Experiment gives Si (diamond, Fd-3m) a band gap of 1.17 eV. When Si-II is calculated with LDA (VWN), the computed electronic band gap is 0.00 eV.

Measurements on unstrained SiC (2H, P63mc) find a band gap of 3.33 eV (indirect, exciton gap). We ran HSE06@PBE on 14H-SiC (under biaxial strain of +3% in the (10-10) plane, other dimensions fixed) and found that its computed electronic band gap is 2.46 eV.

When V2WMoS8 (vanadium tungsten molybdenum sulfide) in Pmm2, #25 is calculated with PBE+D3(BJ), the average volume per atom is 16.9 Å3/atom.

We ran PBE on Cd5ZnSe6 (cadmium zinc selenide) in R3, #146 and found that its average volume per atom is 28.6 Å3/atom.

Measurements on unstrained Ta5Si3 (I4/mcm) find a density of 13.06 g/cm³ (X-ray). Measurements on unstrained Ta5Si3 (T2, tetragonal, I4/mcm) find a = 6.513 Å. When alpha-Ta5Si3 (under biaxial strain of +1% in the (001) plane) is calculated with LDA, the unit-cell edge length a is 6.542 Å, the c is 11.67 Å, the theoretical density is 13.15 g/cc, the mean NN distance is 2.554 Å, the shortest bond length from Si to its first coordination sphere is 2.412 Å and the longest Si bond length in the first coordination shell is 2.917 Å.

When SiGe in R-3m, #166 (under biaxial strain of -0.5% in the (0001) plane) is calculated with GFN1-xTB (tight binding), the average volume per atom is 23.0 Å3/atom.

Experiment gives InN (F-43m) a highest zone-centre phonon of 457 cm⁻¹ (film, Raman scattering). When B1 InN (at the lattice parameters of ZrN) is calculated with PBEsol (remark: without LO-TO splitting), the highest phonon wavenumber at q = 0 (without LO–TO splitting) is 339 cm⁻¹.

When InScO3 in Pm-3m is calculated with revTPSS, the heat of formation is -1.80 eV/atom.

When h-BN in P63/mmc, #194 ([11-20] axis strained uniaxially by -1%) is calculated with rev-vdW-DF2 (remark: doubtful), the harmonic average of the effective mass of holes over crystal directions is 0.938 m_e.

When ScCu3In2O6 in C2/m is calculated with PBEsol+U (remark: doubtful), the harmonic average of the effective mass of holes over crystal directions is 2.774 m_e.

When the Co-Pt-Ni-Al compound CoPtNiAl in Pmmm, #47 is calculated with PBEsol, the unit-cell edge length a is 3.619 Å, the length of lattice vector b is 3.656 Å, the c is 3.692 Å, the theoretical density is 11.55 g/cc and the mean NN distance is 2.572 Å.

We ran PET-OMat-S (machine-learned potential) on an atomically thin sheet of Cu2MnBr6 (copper manganese bromide) (biaxial in-plane strain ε = +0.75%) and found that its elastic strain energy is 0.269 meV atom⁻¹ and its mean in-plane stress (σxx + σyy)/2 (negative in compression) is 0.131 N/m.

We ran r2SCAN on W4MoN5 (tungsten molybdenum nitride) in Cm, #8 and found that its average volume per atom is 10.2 Å3/atom.

When CuCr4VS8 in F-43m (+3% biaxial strain in the (001) plane) is calculated with PBE (remark: not the ground state), the maximum local spin moment is 2.868 Bohr magnetons, the elastic strain energy is 11.99 meV atom⁻¹ and the average of the two in-plane principal stresses (tension taken as positive) is 3.620 GPa.

In experiments on unstrained Fe2C (ε), the saturation moment per atom is 1.15 μB. We ran PBEsol on Fe2C in Pnnm (-1.5% biaxial strain in the (100) plane) and found that its total magnetic moment per atom is 0.97 μ_B/atom.

We ran PBEsol on the Mo-Cd compound MoCd6 in Fm-3m, #225 (remark: doubtful) and found that its DOS within ~0.2 eV of EF is 0.496 states/eV per atom and its degree of spin polarisation around EF is -23.33 %.

We ran PET-MAD-S 1.6 (machine-learned potential) on SrZrAs2 in R-3m (remark: without LO-TO splitting) and found that its highest phonon wavenumber at q = 0 (without LO–TO splitting) is 209 cm⁻¹.

We ran PBE+SOC on L12 ScPd3 (at the lattice parameters of LuPd3) and found that its computed electronic band gap is 0.00 eV.

We ran LDA on Ir5Co3Al8 in Amm2 and found that its average volume per atom is 12.4 Å3/atom.

We ran EAM (force field) on the Fe-Co-Ni compound Fe6Co5Ni in Pmmm, #47 and found that its B0 is 177 GPa.

We ran PBE+U on SrCr2Ta2O9 (strontium chromium tantalum oxide) in Aea2, #41 and found that its total magnetic moment per atom is 0.43 μ_B/atom.

We ran r2SCAN on Nb3AsP2 in Cm, #8 (under biaxial strain of +1% in the (010) plane) and found that its elastic strain energy is 2.743 meV atom⁻¹ and its average of the two in-plane principal stresses (tension taken as positive) is 2.825 GPa.

We ran PET-OMat-S (machine-learned potential) on RuPdNiSi6 (ruthenium palladium nickel silicide) in Imm2, #44 and found that its arithmetic mean of the Voigt and Reuss shear moduli is 22.68 GPa, its Young's modulus (Voigt–Reuss–Hill average) is 64.68 GPa, its Poisson's ratio (Hill) is 0.426, its aggregate compressional wave velocity VP is 5.690 km/s, its transverse elastic wave velocity in the polycrystal is 2.047 km/s and its θD from elastic constants is 281.9 K.

When MgTiO3 (geikielite, R-3) is measured, the band gap is 3.7 eV. We ran r2SCAN on MgTiO3 in R3m and found that its computed minimum direct energy gap is 3.656 eV.